First-principles data

Q: What does GAM give for Al₃Ni₂Ti (space group P4/mmm, tetragonal)?
A: The formation energy per atom is -0.6 eV per atom.

Task: estimate the rVV10 result for VSTe (space group P6̄m2, hexagonal).
Answer: stiffness matrix element C13 17.27 GPa, stiffness matrix element C33 51.56 GPa, stiffness matrix element C44 11.87 GPa, largest single-site spin moment (m_max) 0.928 μB and Poisson's ratio (Voigt–Reuss–Hill average) 0.342

Q: What does PBEsol+DMFT give for TiSc₂N₃ (space group Immm, orthorhombic) (using the Sc₂ZrN₃ cell parameters)?
A: The largest persistent d-electron local moment in the paramagnet is 0.094 μB, the largest instantaneous d-shell magnetic moment is 1.367 μB and the quasi-particle mass in units of the bare band mass is 1.137.

Task: estimate the r²SCAN0 result for zirconium disulphide (space group R3̄m, rhombohedral) ((0001)-plane biaxial strain: +3%).
Answer: theoretical E_g 2.6 eV
As measured, unstrained ZrS2 (C6, P-3m1) has a band gap of 1.68 eV (indirect).

Q: What does DD-RSH-CAM give for Cu₂SiS₂Se (space group Imm2, orthorhombic)?
A: The theoretical E_g is 1.7 eV.

Task: estimate the r²SCAN result for Zn₂CdMgSe₂S₂ (space group C2, monoclinic) ((001)-plane biaxial strain: -2.25%).
Answer: theoretical minimum direct band gap 2.257 eV

Q: What does r²SCAN give for Mo₅Lu (space group P4/mmm, tetragonal) (-1% [100] uniaxial strain)?
A: The density of states within about 0.2 eV of the Fermi energy is 0.725 states/eV per atom, the strain-induced change in total energy is 1.658 meV/atom and the tension-positive uniaxial stress is -3.004 GPa.

Task: estimate the LDA result for AuPtRhSc (space group Pmmm, orthorhombic).
Answer: density of states within about 0.2 eV of the Fermi energy 0.820 states/eV per atom and Fermi velocity averaged over the Fermi surface 3.199 10⁵ m/s

Task: estimate the r²SCAN50 result for zincblende indium monophosphide (space group F4̄3m, cubic).
Answer: theoretical E_g 3.7 eV
Experiment gives InP (F-43m) a band gap of 1.35 eV (cubic (-43m)).

Q: What does PET-OMat-S (machine-learned potential) give for LiNi (space group R-3m)?
A: The V/N is 13 A^3/atom.

Q: What does SOGGA give for WVP₂ (space group P3̄m1, trigonal)?
A: The theoretical E_g is 0.0 eV.

Q: What does GGA-PBEsol give for MoTi₃C₃N (space group R3m, rhombohedral)?
A: The density of states within about 0.2 eV of the Fermi energy is 0.376 states/eV per atom, the polycrystalline shear modulus in the Voigt-Reuss-Hill approximation is 204.6 GPa, the Young's modulus (Voigt–Reuss–Hill average) is 499.9 GPa, the stiffness matrix element C11 is 565.4 GPa, the stiffness matrix element C12 is 150.5 GPa and the stiffness matrix element C13 is 181.4 GPa.

Task: estimate the Stillinger-Weber (force field) result for CdHgZn2Se4 (space group I-4) (remark: without LO-TO splitting).
Answer: highest optical phonon frequency at Γ 316 cm-1

Task: estimate the rev-vdW-DF2 result for ScRhPtSn (space group I-4m2).
Answer: density of states within about 0.2 eV of the Fermi energy 0.377 states/eV per atom and Fermi velocity averaged over the Fermi surface 2.987 10⁵ m/s

Task: estimate the LDA result for PtCu₂Ag (space group I4̄m2, tetragonal).
Answer: formation energy per atom 0.0 eV per atom

Task: estimate the HSE06+D3(BJ) result for bismuth selenide chloride (space group P2₁/m, monoclinic).
Answer: theoretical minimum direct band gap 2.179 eV

Q: What does GGA-PBEsol give for Co₂TaB₂ (space group I4/mmm, tetragonal)?
A: The density of states within about 0.2 eV of the Fermi energy is 0.598 states/eV per atom, the polycrystalline shear modulus in the Voigt-Reuss-Hill approximation is 196.0 GPa, the Young's modulus (Voigt–Reuss–Hill average) is 487.6 GPa, the stiffness matrix element C11 is 513.1 GPa, the stiffness matrix element C12 is 223.9 GPa and the stiffness matrix element C13 is 207.2 GPa.

Q: What does HSE give for NbAgRb₂O₄ (space group I4̄2m, tetragonal) (using the Rb₂KNbO₄ cell parameters)?
A: The theoretical E_g is 3.2 eV.

Q: What does LDA give for Sn₂HfGeO₈ (space group Imm2, orthorhombic)?
A: The hole effective mass (harmonic mean over directions) is 1.524 m_e.

Task: estimate the GGA-PBEsol result for Al₃Sr₂Ge (space group Pmm2, orthorhombic).
Answer: electron-phonon resistivity at 300 K 46 uOhm cm

Q: What does r²SCAN give for RhV₃Hf₂ (space group R3̄m, rhombohedral)?
A: The formation energy per atom is -0.4 eV per atom.

Q: What does GGA-PBEsol give for SnIn₂ZnN₄ (space group I4̄, tetragonal) (+4.5% [100]/[001] shear strain)?
A: The frequency of the lowest Γ-point optical mode (negative values denote imaginary frequencies) is 123.6 cm-1.

Task: estimate the HSE12s result for anti-CdI2-type dititanium monoxide (space group P3̄m1, trigonal) (+1.5% [112̄0]/[11̄00] shear strain).
Answer: frequency of the lowest Γ-point optical mode (negative values denote imaginary frequencies) 184.9 cm-1

Q: What does EAM (force field) give for Co₃Ni₂Pt (space group P4/mmm, tetragonal)?
A: The frequency of the lowest Γ-point optical mode (negative values denote imaginary frequencies) is 79.33 cm-1.

Task: estimate the PBEsol+U result for VRb₂Cl₃F (space group Immm, orthorhombic) (remark: not the ground state).
Answer: net spin moment 0.4 Bohr magnetons per atom

Task: estimate the GGA-PBEsol result for tungsten digermanide (space group I4/mmm, tetragonal) (+1.5% [100] uniaxial strain) (remark: without LO-TO splitting).
Answer: highest optical phonon frequency at Γ 269 cm-1

Q: What does GGA-PBEsol give for caesium silver bismuth bromide (space group Fm3̄m, cubic) ((001)-plane biaxial strain: +1.5%)?
A: The theoretical E_g is 1.0 eV.
Experimentally, unstrained Cs2AgBiBr6 (double perovskite, Fm-3m) has a band gap of 1.9 eV.

Task: estimate the GGA-PBEsol result for ilmenite-type MgGeO3 (space group R-3) (remark: without LO-TO splitting).
Answer: highest optical phonon frequency at Γ 686 cm-1
Experiment gives it a highest zone-centre phonon of 719 cm⁻¹ (powder, 293 K, Raman spectroscopy).

Task: estimate the r²SCAN result for Zr6AuAg (space group Pm-3).
Answer: density of states within about 0.2 eV of the Fermi energy 1.114 states/eV per atom

Task: estimate the GGA-PBEsol result for CdZnAl2In2O8 (space group Cm) (remark: doubtful).
Answer: hole effective mass (harmonic mean over directions) 1.354 m_e

Q: What does MACE-MPA-0 (machine-learned potential) give for TaY₃Se₇ (space group Cmcm, orthorhombic) (remark: without LO-TO splitting)?
A: The highest optical phonon frequency at Γ is 242 cm-1.

Q: What does r²SCAN give for Co4SiGe (space group P4/mmm)?
A: The density of states within about 0.4 eV of the Fermi energy is 1.036 states/eV per atom.